orthorhombic Sr4V2CO9 (Imm2, No. 44); PBE+U; volume: 14.3 Å³ per atom
LuS2 (P4/nmm); DFT-PBEsol; volume: 18.1 Å³ per atom
monoclinic Mg3MnO4 (C2/m, No. 12), -1.5% uniaxial strain parallel to [001]; rigid-ion Morse (force field); volume: 9.8 Å³ per atom
rhombohedral BiSbO3 (R-3, No. 148); GW (G₀W₀@PBE); calculated minimum direct energy gap: 3.327 eV
trigonal LiAg2Cl6 (P321, No. 150); SevenNet-0 (machine-learned potential); lowest zone-centre optic mode frequency (negative when imaginary): -45.68 cm^-1
trigonal ZrHf2S4Se2 (P3m1, No. 156), -0.5% biaxial strain parallel to (0001); PBE+D3(BJ); electron effective mass m*: 0.48 m_0
orthorhombic SrAl2ZrO6 (Imm2, No. 44); DFT-PBE; heat of formation: -3.00 eV per atom
TiZrN2 (P-6m2); r2SCAN+SOC; volume: 10.8 Å³ per atom
In2GaAlSe6, 2D sheet, biaxial in-plane strain ε = +6%; DFT-PBE; IP: 5.81 eV
tetragonal SnGeS2 (P4mm, No. 99); r2SCAN+rVV10; heat of formation: -0.27 eV per atom
tetragonal CoPdGeSi (P4mm, No. 99); DFT (LDA); density of states N(E) averaged over approximately E_F ± 0.2 eV: 0.556 states/eV per atom; average Fermi velocity: 3.341 10⁵ m/s
trigonal H2CdO2 (P-3m1, No. 164), -2.4% biaxial strain parallel to (0001); PBE+D3(BJ); lattice parameter a: 3.468 Å; c lattice constant: 4.677 Å; density ρ: 4.991 g/cm³; ⟨d_NN⟩: 1.242 Å; d_min(O–first shell): 0.975 Å; longest O–neighbour distance in the first coordination sphere: 0.975 Å [lab value: unstrained H2CdO2 (CdI2 type, P-3m1): a = 3.48, c = 4.67 Å; unstrained H2CdO2 (trigonal, P-3m1): density 4790 kg/m³, or 4.79 g/cm³ (288 K)]
rhombohedral Rb4Au7Sn2 (R-3m, No. 166), +0.75% biaxial strain parallel to (11-20); WC; volume: 30.2 Å³ per atom [lab value: unstrained Rb4Au7Sn2 (R-3m): volume 29.88 Å³/atom (diffraction)]
tetragonal Rh2Ni3Al10 (P4/mmm, No. 123); DFT-PBEsol; calculated electronic band gap: 0.00 eV
L12 Pt3Zn (Pm-3m); DFT-PBEsol; density of states N(E) averaged over approximately E_F ± 0.2 eV: 0.846 states/eV per atom; average Fermi velocity: 4.496 10⁵ m/s
Cd2HfSnO6 (P4/mmm); MACE-MPA-0 (machine-learned potential); lowest zone-centre optic mode frequency (negative when imaginary): -174.2 cm^-1
trigonal CuGeSb2Te5 (P3m1, No. 156), uniaxially strained by -1.5% along [1-100], zero transverse strain; rev-vdW-DF2; ⟨d_NN⟩: 2.893 Å; d_min(Ge–first shell): 2.927 Å; longest Ge–neighbour distance in the first coordination sphere: 2.978 Å
tetragonal zirconium titanate (P-4m2, No. 115), at 20 GPa; DFT-r2SCAN (remark: doubtful); hole conductivity effective mass (directional harmonic mean): 1.241 m_0
cubic Na4Br3Cl (Pm-3m, No. 221); revPBE; electron effective mass m*: 0.35 m_0
trigonal GeBi4Te7 (P-3m1, No. 164); DFT-PBE; calculated electronic band gap: 0.42 eV [lab value: band gap 0.21 eV (electrical resistivity)]
trigonal InGaAl2Sb4 (P3m1, No. 156), -2% biaxial strain parallel to (0001); DFT-r2SCAN; calculated electronic band gap: 0.52 eV
trigonal NbZr2O6 (P-3m1, No. 164), -0.5% biaxial strain parallel to (11-20); PET-OMat-S (machine-learned potential); strain energy E_s: 0.697 meV/atom; direction-averaged in-plane stress σ_ip (positive for tension): -2.017 GPa
rhombohedral CdZnSi2O6 (R3, No. 146); DFT-PBEsol; electron effective mass m*: 0.32 m_0
orthorhombic SiHfO4 (Cmmm, No. 65); DFT-PBEsol; calculated electronic band gap: 1.80 eV [lab value: SiHfO4 (amorphous): band gap 6.0 eV]